Simulation summary

Formula & Space group & System & experimental value & Method & Remark & Cell volume per atom [Å³/atom] \\
\hline
CrPt6In & P4/mmm & - & - & r2SCAN & - & 15.5 \\
Hf$_4$ZrAg$_5$ & P4/mmm & - & - & r2SCAN & - & 19.3 \\
U$_2$NiHgSn$_2$ & P-6m2 & - & - & r2SCAN & doubtful & 21.6 \\
Ta$_2$WVTe$_8$ & P3m1 & - & - & rev-vdW-DF2 & - & 26.1 \\
ZrAu3 & Pmmn & - & - & PBEsol & - & 17.8 \\
RhPt$_8$ & I4/mmm & uniaxial [001] strain of -0.75% & - & MACE-MPA-0 (machine-learned potential) & - & 15.5 \\
Cu3As2O8 & P-1 & - & Cu3As2O8 (P21/c): volume 11.37 Å³/atom (diffraction) & HSE06 & not the ground state & 12.3 \\
FeCoNi$_2$ & I4/mmm & (001) in-plane biaxial strain of -2.4% & - & EAM (force field) & - & 11.0 \\
Al$_2$Ga$_5$N$_4$As$_3$ & Imm2 & - & - & r2SCAN+rVV10 & - & 15.3 \\
Zr$_2$PtNi & P2$_1$/m & - & - & MACE-MPA-0 (machine-learned potential) & - & 18.2 \\
Cs$_2$PdS$_2$ & Cmc2$_1$ & (100) in-plane biaxial strain of -2.4% & - & HSE06 & - & 29.1 \\
Sn$_2$S$_3$Te & P3m1 & uniaxial [1-100] strain of +3% & - & rev-vdW-DF2 & - & 25.4 \\
Zr$_3$Rh$_2$Ga$_4$ & P-6 & pressurized to 16 GPa & - & r2SCAN+SOC & - & 15.7 \\
InAl$_3$N$_2$As$_2$ & Cm & pressurized to 1.5 GPa & - & r2SCAN & - & 16.7 \\
strontium zinc oxide (SrZnO$_2$) & R-3m & (10-10) in-plane biaxial strain of -1% & unstrained SrZnO2 (Pnma): volume 13.90 Å³/atom (diffraction) & HSE06 & - & 18.8 \\
InGa$_4$P$_2$N$_2$Sb & Cm & pressurized to 2.5 GPa & - & r2SCAN & - & 18.1 \\
Co$_2$InAg$_3$Ru$_4$ & Amm2 & - & - & PBEsol & - & 14.3 \\
MgCdGe$_2$As$_4$ & P1 & - & - & PET-OMat-S (machine-learned potential) & - & 26.0 \\
Cr$_2$MoSe$_4$Te$_2$ & P3m1 & pressurized to 1.5 GPa & - & BEEF-vdW & not the ground state; doubtful & 21.8 \\
calcium astatide (CaAt$_2$) & P-3m1 & (0001) in-plane biaxial strain of +2% & - & rev-vdW-DF2 & - & 44.1 \\
Pb$_2$CdSnS$_4$ & Imm2 & - & - & PET-MAD-S 1.6 (machine-learned potential) & - & 24.8 \\
Mg$_2$Al$_2$S$_3$Te$_2$ & P-3m1 & - & - & r2SCAN+D3(BJ) & - & 23.8 \\
LaYLiAl & P4mm & - & - & r2SCAN-L & - & 26.2 \\
Al2BN2As & P3m1 & - & - & PBEsol & - & 12.0 \\
Sn$_5$Ge$_4$Si$_7$ & Pm & - & - & PET-MAD-S 1.6 (machine-learned potential) & - & 25.1 \\
Ni$_9$Cd$_3$CN$_2$ & P-3m1 & - & - & PBEsol & - & 11.0 \\
NaPbSeF & P4/nmm & - & - & PET-MAD-S 1.6 (machine-learned potential) & - & 21.6 \\
chrysene (C$_{18}$H$_{12}$) & - & pressurized to 0.5 GPa & C18H12 (C2/c) at ambient pressure: volume 9.49 Å³/atom (125 K, diffraction) & HSE06+D3 & - & 9.1 \\
TiCo$_2$IrSi$_5$ & P3m1 & (0001) in-plane biaxial strain of +1% & - & r2SCAN & - & 14.1 \\
Ti$_2$TaV$_3$C$_4$ & P-3m1 & pressurized to 16 GPa & - & r2SCAN & - & 10.8 \\
CaCuGa$_6$ & P4/mmm & pressurized to 5 GPa & - & SevenNet-l3i5 (machine-learned potential) & - & 17.8 \\
NiIn$_2$AlO$_6$ & R3 & - & - & r2SCAN & - & 10.4 \\